Crystal	Symmetry	Case	Functional	Remark	Result	observed
Pd2TiIn	Fm-3m	(211) facet	DFT (r2SCAN)	-	work function φ 4.15 eV	-
InSi23	Pm-3n	-	DFT (r2SCAN)	-	ΔHf 0.12 eV atom⁻¹	-
ThPaN2	P4/mmm	(001) facet	DFT (r2SCAN)	-	surface formation energy 1.56 J m-2	-
Ti5Re3Ru	I4mm	(001) facet	DFT (r2SCAN)	on the second side of (001), next to Ti	activation barrier Ea for dissociative adsorption of CH4(g) calculated with the r2SCAN functional 0.58 eV; TS energy for CH4 bond scission calculated with the r2SCAN meta-GGA 0.58 eV	-
BaCoGeO	P4/nmm	compare: mixture	RPBE	-	RPBE equilibrium volume 18.48 Å³ per atom; RPBE enthalpy of formation ΔHf at 0 K -1.199 eV atom⁻¹; maximum atomic moment m_max at the RPBE level 0.00 Bohr magnetons	-
Ba2Ge2BN	Imm2	-	r²SCAN+rVV10	-	ΔHf -0.94 eV atom⁻¹	-
Dy2CF2	P-3m1	-	hybrid DFT (HSE06)	4f levels left out	calculated direct band gap 2.04 eV	-
SrAg2GeS4	P3_221	-	HSE06+D3	-	calculated band gap 2.44 eV	SrAg2GeS4 (tetragonal Ag2BaGeS4 type, I-42m): band gap 1.73 eV (powder, diffuse reflectance)
CsCuSiS3	C222_1	-	r²SCAN+rVV10	-	calculated density 3.42 g/cm³; decomposition energy ΔEd (compound minus competing phases) 62 meV atom⁻¹; E_coh per atom 4.07 eV atom⁻¹	-
Sb2AsS2	C2/m	-	r²SCAN+D4	-	ΔHf -0.22 eV atom⁻¹	-
Na2Sr3LaCuZn4Si5	R3m	-	r²SCAN+rVV10	-	elastic shear modulus 39 GPa; elastic modulus 92 GPa	-
MgAl4O7	C2/c	-	HSEsol	-	calculated band gap 6.15 eV	-